First-principles data

When MgCdZnS<sub>3</sub> (space group R3m, No. 160) (+1% uniaxial strain parallel to [11-20]) is calculated with SevenNet-0 (machine-learned potential), the V/N is 23.2 Å3/atom. We ran DFT-r2SCAN on Ca4Al3GaAs4O4 (space group P1) and found that its V/N is 19.4 Å3/atom. When PbSnTe<sub>2</sub> (space group R3m, No. 160) is calculated with DFT-PBEsol, the V/N is 33.0 Å3/atom. We ran DFT-PBEsol on CaSc<sub>2</sub>Te<sub>3</sub> (space group P-3m1, No. 164) and found that its V/N is 26.4 Å3/atom. We ran rev-vdW-DF2 on SnS2 (space group R-3m) (-0.8% biaxial strain in the (0001) plane) and found that its V/N is 23.1 Å3/atom. When WGa<sub>2</sub> (space group R-3m, No. 166) is calculated with DFT-PBEsol, the V/N is 16.4 Å3/atom. When Mo<sub>3</sub>RuCN<sub>3</sub> (space group Pm, No. 6) is calculated with DFT-PBEsol, the V/N is 10.0 Å3/atom. When Y<sub>2</sub>PtAg (space group Fm-3m, No. 225) is calculated with WC, the V/N is 21.6 Å3/atom. When S (space group Cmme, No. 67) (under 2 GPa) is calculated with r²SCAN+D3(BJ), the V/N is 21.9 Å3/atom. When S (Fddd) at ambient pressure is measured, the volume is 25.52 Å³/atom (diffraction). When SrLa<sub>2</sub>Ga<sub>3</sub> (space group P4/mmm, No. 123) is calculated with DFT-PBEsol, the V/N is 26.4 Å3/atom. When Be<sub>2</sub>ScWS<sub>3</sub>O<sub>3</sub> (space group P1, No. 1) is calculated with DFT-r2SCAN, the V/N is 13.3 Å3/atom. When Sc<sub>3</sub>Pb (space group Pm-3m, No. 221) is calculated with DFT-HSE06, the V/N is 23.8 Å3/atom. When Ta2Sn (space group I4/mmm) is calculated with HSEsol, the V/N is 18.5 Å3/atom. We ran DFT-r2SCAN on BaIrRh (space group Imma) and found that its V/N is 20.3 Å3/atom. We ran DFT-PBEsol on SiO<sub>2</sub> (space group C2, No. 5) and found that its V/N is 15.4 Å3/atom. When SiO2 (P3221) is measured, the volume is 12.56 Å³/atom (diffraction). When SiSSe (space group Cc, No. 9) is calculated with PET-OMat-S (machine-learned potential), the V/N is 25.6 Å3/atom.